formula, symmetry, case, theory, remark, result, experiment
ordered KCl0.5Br0.5, No. 166, -, HSE06@PBE, -, calculated bandgap 5.8 eV, -
InAlNSb, No. 25, -, PET-MAD-S 1.6 (machine-learned potential), -, ΔH_f -0.2 eV atom⁻¹, -
8H-SiC, -, under biaxial strain of +1.6% in the (0001) plane, GFN1-xTB (tight binding), -, effective mass of electrons 0.55 mₑ, unstrained SiC (phase not stated): electron mass = 0.6 m_e (mean value)
MgAs2TiS6, No. 146, -, PBEsol, -, density 3.341 g/cm^3; mean NN distance 2.370 Å; a-axis length 6.402 Å; average As-site bond length (6 nearest neighbors) 2.596 Å, -
h-BN, -, -, rev-vdW-DF2, -, a-axis length 2.510 Å; cell length c 6.548 Å; density 2.307 g/cm^3; mean NN distance 1.449 Å; shortest B–neighbor distance in the first coordination shell 1.449 Å; longest center-to-vertex distance in the B coordination polyhedron 1.449 Å, "a = 2.5, c = 6.66 Å (hexagonal, 298 K), density = 2.25 g/cm³ (layered, graphite-like)"
NbNiSi4, No. 22, at a pressure of 8 GPa, SCAN, -, volume 13 Å3/atom, -
Sc2BN3, No. 186, -, PBEsol, -, effective mass of electrons 0.40 mₑ, -
BaSrZr2O6, No. 38, +0.5% uniaxial strain parallel to [001], r2SCAN, -, calculated smallest direct gap 4.154 eV, -
Co2SiO4, Fd-3m, -, LDA, -, density of states within about 0.4 eV of the Fermi energy 0.593 states/eV per atom; DOS spin polarization near E_F -92.50 %; maximum atom-resolved spin moment 2.549 μ_B, "Co2SiO4 (olivine, Pnma): ordered moment = 3.86 μB (single crystal, for Co, 2.5 K, Co1 site (0,0,0), total moment, single-crystal neutron diffraction)"
GaAl2, P-3m1, -, PBEsol, -, density of states within about 0.2 eV of the Fermi energy 0.387 states/eV per atom; avg. Fermi velocity v_F 14.36 10⁵ m/s, -
Ge2Bi2Te5, No. 8, -, WC, doubtful: it includes the strain energy of another functional's geometry, ΔH_f -0.1 eV atom⁻¹, "Ge2Bi2Te5 (P-3m1): formation enthalpy = -210 kJ/mol, or -0.2418 eV/atom (powder, 298 K, EMF of concentration cells)"
InCuH2O2, No. 115, at a pressure of 8 GPa, r2SCAN+rVV10, -, density of states within about 0.2 eV of the Fermi energy 0.073 states/eV per atom, -
Ag3Cu3Sn2, No. 25, at a pressure of 5 GPa, PBEsol, -, longest center-to-vertex distance in the Ag coordination polyhedron 2.959 Å; volume change -3.962 %, -
CGeSi4, No. 44, -, r2SCAN, -, calculated bandgap 0.0 eV, -
ordered W0.5Mo0.5Se2, -, "sheet, biaxial strain ε_∥ = +4.5%", LDA, -, conduction band minimum below the vacuum level 4.5 eV, -
InPO4, No. 65, -, PBE, -, bulk modulus K 194 GPa, "InPO4 (Cmcm): bulk modulus = 97 GPa (powder, synchrotron XRD in a diamond anvil cell)"
ordered Hf0.5Zr0.5N, No. 12, -, MACE-MPA-0 (machine-learned potential), -, volume 12 Å3/atom, -
SrZrO3, Pnma, -, LDA, doubtful: it includes the strain energy of another functional's geometry, energy relative to the Imma phase -7.64 meV atom⁻¹, -
Ti3MoAl8, No. 44, under biaxial strain of -1.5% in the (001) plane, PBEsol, -, a-axis length 3.842 Å; b 3.865 Å; cell length c 24.36 Å; density 4.182 g/cm^3; mean NN distance 2.675 Å; shortest Ti–neighbor distance in the first coordination shell 2.680 Å, -
TiMoSSe3, No. 156, -, PBE+D3(BJ), -, density of states within about 0.2 eV of the Fermi energy 0.206 states/eV per atom, -
AlB2N2P, No. 156, -, PBEsol, -, single-crystal elastic constant C33 529.6 GPa; single-crystal elastic constant C44 130.2 GPa; VRH Poisson's ratio 0.238; calculated Vickers hardness (empirical relation) 20.44 GPa; polycrystalline P-wave velocity 11.14 km/s; transverse wave speed c_T in a polycrystalline solid 6.533 km/s, -
GeSiN2O, No. 8, under biaxial strain of -3.6% in the (001) plane, PBEsol, -, strain perpendicular to the (001) plane 1.802 %, -
Ta2TiSi6, C222, "-3% uniaxial strain along [010], other dimensions held", MACE-MPA-0 (machine-learned potential), -, strain energy E_s 17.15 meV atom⁻¹; axial stress under uniaxial loading (tensile positive) -13.24 GPa, -
ordered InSe0.5S0.5, -, "sheet, biaxial strain ε_∥ = +2.4%", PBEsol, doubtful, conduction band minimum below the vacuum level 4.8 eV, -